Calculated properties

PBE run on trigonal CPtSnV (No. 156), P = 12 GPa finished: lattice constant a = 3.194 Å, lattice constant c = 14.21 Å, density = 9.964 g/cm³, mean distance to the nearest neighbour = 2.144 Å
PBEsol run on orthorhombic BaHf₂O₆Pb (No. 25), uniaxial strain ∥ [001]: +2.4% finished: static dielectric constant = 60.8
PBEsol run on cubic PtTi (No. 221), lattice parameters set to NiTi values finished: mean distance to the nearest neighbour = 2.570 Å, mean distance from the Pt site to its 8 nearest neighbours = 2.570 Å
optB86b-vdW run on VWGe2Si2 (P4/mmm), -1% biaxial strain in the (001) plane finished: volume = 13.9 Å³/atom
PET-MAD-S 1.6 (machine-learned potential) run on monoclinic Ge₃N₈Si₂Sn (No. 6) finished: shear modulus (Hill average) = 78.20 GPa, Young's modulus (Hill average) = 205.8 GPa, Poisson's ratio (Hill average) = 0.316, Vickers hardness (empirical estimate) = 11.81 GPa, longitudinal speed of sound in a polycrystal = 7.730 km/s, transverse speed of sound in a polycrystal = 4.008 km/s
CHGNet 0.3.0 (machine-learned potential) run on GaGeSbSe4 (I-4m2) finished: volume = 25.2 Å³/atom
HSE06 run on orthorhombic O₁₃Pb₄Sn₂Ta₂ (No. 44) finished: computed band gap = 2.46 eV
r²SCAN run on orthorhombic ordered Zr₀.₈Hf₀.₂Se₂ (No. 71) finished: density of states within about 0.4 eV of the Fermi level = 0.476 states/eV per atom
LDA run on LiGaBr4 (Cmmm), on the lattice of LiAlBr4 finished: hole mass (harmonic mean over directions) = 0.949 m_e
PBE run on Li2AlBZrO6 (R3m) (remark: doubtful) finished: lattice constant c = 16.71 Å
HSE06@PBE run on B1 potassium fluoride finished: computed smallest direct gap = 8.446 eV [lab value: band gap 10.7 eV (rocksalt)]
r²SCAN run on Zn2As2O7 (C2/m), -1% uniaxial strain along [010] finished: electron effective mass = 0.31 m_e
EDIP (force field) run on 3C-silicon carbide, +1.5% equibiaxial strain in (001) (remark: without LO-TO splitting) finished: highest zone-center phonon = 1106 cm-1 [lab value: unstrained SiC (3C (zinc blende), F-43m): highest zone-centre phonon 797.5 cm⁻¹ (292 K, FTIR reflectance)]
Tersoff (force field) run on monoclinic ordered Si₀.₅Ge₀.₅ (No. 8), P = 0.5 GPa (remark: without LO-TO splitting) finished: highest zone-center phonon = 515 cm-1 [lab value: Si0.5Ge0.5 (diamond-type random alloy, Fd-3m): highest zone-centre phonon 490 cm⁻¹ (film, 300 K, Raman scattering)]
LDA run on Sr2GaTaO6 (P4/mbm) (remark: doubtful: it includes the strain energy of another functional's geometry) finished: formation energy = -3.12 eV/atom
RPBE run on AlSb (F-43m) finished: computed band gap = 1.18 eV [lab value: band gap 1.6 eV (sphalerite, 298 K)]
PBEsol run on trigonal AlGaInP₃ (No. 156), lattice parameters set to InGaAlAs₃ values finished: elastic constant C33 = 111.5 GPa, elastic constant C44 = 34.80 GPa, Poisson's ratio (Hill average) = 0.168, longitudinal speed of sound in a polycrystal = 5.299 km/s, transverse speed of sound in a polycrystal = 3.347 km/s, elastic Debye temperature = 377.2 K
PBE0 run on Sc2Ge2O5 (P-3m1) finished: computed smallest direct gap = 2.426 eV
PBE run on rhombohedral HgPbTe₂ (No. 166), P = 4 GPa finished: density of states within about 0.2 eV of the Fermi level = 0.346 states/eV per atom, mean Fermi velocity = 7.093 10⁵ m/s
r²SCAN+rVV10 run on FeSbO4 (F222), +0.8% biaxial strain in the (100) plane finished: magnetic moment = 0.00 μB/atom
PBE+D3(BJ) run on Mg3GeO4 (Cmmm) finished: formation energy = -2.28 eV/atom
r²SCAN run on CuMg (Pm-3m), +1.5% shear strain between [001] and [110] finished: density of states within about 0.2 eV of the Fermi level = 0.276 states/eV per atom, mean Fermi velocity = 12.06 10⁵ m/s, energy relative to the unstrained cell = 0.589 meV/atom, shear stress = 0.924 GPa
PBEsol run on monoclinic AlP₃Sb₂ (No. 9), lattice parameters set to In₂AlP₃ values finished: density of states within about 0.4 eV of the Fermi level = 0.348 states/eV per atom
MEAM (force field) run on wurtzite aluminum nitride, biaxially strained by -2.4% in the (0001) plane, cell otherwise fixed finished: lowest optical phonon at the zone centre (negative if imaginary) = 177.4 cm⁻¹
PET-OMat-S+D3(BJ) (machine-learned potential) run on Sn4GeS5Se5 (P3m1), -1.5% biaxial strain in the (0001) plane finished: volume = 23.3 Å³/atom
PBE run on tetragonal MoO₅W (No. 107) finished: formation energy = -1.86 eV/atom
PBE run on tetragonal CuTa (No. 123) finished: elastic constant C13 = 138.1 GPa, elastic constant C33 = 239.3 GPa, elastic constant C44 = 101.2 GPa, Poisson's ratio (Hill average) = 0.357, longitudinal speed of sound in a polycrystal = 4.332 km/s, transverse speed of sound in a polycrystal = 2.041 km/s
r²SCAN run on monoclinic Al₂Ga₃InN₆ (No. 8), uniaxial strain ∥ [010]: -1% finished: energy relative to the unstrained cell = 1.055 meV/atom, uniaxial stress, positive in tension = -2.905 GPa
PBEsol run on TiTe2, sheet finished: work function = 5.23 eV
LDA run on Hf3Si3N8 (P-6) finished: computed smallest direct gap = 2.312 eV
PBEsol run on L12 In₃Sc, uniaxial strain ∥ [111]: -2.4% finished: lattice constant a = 4.441 Å, density = 7.385 g/cm³, mean distance to the nearest neighbour = 3.108 Å, shortest distance from In to its first shell of neighbours = 3.108 Å, longest distance from In to its first shell of neighbours = 3.173 Å, mean transverse strain = 0.722 % [lab value: unstrained In3Sc (Cu3Au type, Pm-3m): a = 4.477 Å]
WC run on rhombohedral CdGe₂O₆Zn (No. 146), lattice parameters set to CdZnHf₂O₆ values finished: computed smallest direct gap = 0.780 eV